Computed values

1. Mg6Zn2In (space group Immm): r2SCAN unscreened Drude plasma frequency ħω_p 5.65 eV, minimum unscreened ħω_p over polarizations 5.40 eV, energy of the lowest plasmon mode 11.44 eV, −ε1/ε2 at 633 nm 1.6, absorptance averaged over the solar spectrum in the opaque limit 17 %, fraction of daylight transmitted by a 10-nm-thick film 17 %
2. rhombohedral La2Mg15Zn2 (space group R-3m, #166): r2SCAN La 5d PDOS at EF (states/eV/La atom) 1.19, La 4f PDOS at EF (states/eV/La atom) 0.10, Zn 3d PDOS at EF (states/eV/Zn atom) 0.003
3. triclinic C11H18Cl3N2NbO2 (space group P-1, #2): r²SCAN+rVV10 electric field gradient Vzz at Nb -14.9 ×10²¹ V/m², quadrupole asymmetry parameter for niobium 0.31, abs(CQ) for Nb 115 MHz, highest Nb NQR frequency 19.0 MHz
4. Sc2NbMn5B2 (space group P4/mbm): r2SCAN electron occupation of the 2p subshell per boron atom 2.8, occupied B 2p band centre relative to EF -3.46 eV
5. B2 CoAl: r2SCAN (remark: metallic, and in good metals electrons carry most of the heat) B/G 1.29, P-wave velocity VP 7.57 km/s, transverse sound velocity 4.68 km/s, average sound speed v_avg 5.16 km/s, Debye temperature (ΘD) 683 K, minimum lattice thermal conductivity 1.9 W/mK; vs lab value: Debye temperature 630 K (calorimetric, adiabatic low-temperature calorimetry)
6. Sc2Pt4InGe (space group Amm2): r2SCAN colour parameter L* 75, CIELAB a* 2, yellowness (b*) 5, C* (CIELAB color) 5
7. monoclinic Pb2OsO5(OH) (space group Cm, #8): r2SCAN electron occupation of the 2p subshell per oxygen atom 4.8, centroid of the occupied O 2p PDOS (E_VBM = 0) -3.97 eV, electron occupation of the 1s subshell per hydrogen atom 0.3, centroid of the occupied H 1s PDOS (E_VBM = 0) -7.20 eV
8. La4FeSn (space group Immm): r2SCAN average spin moment per Fe atom including induced moments 1.53 Bohr magnetons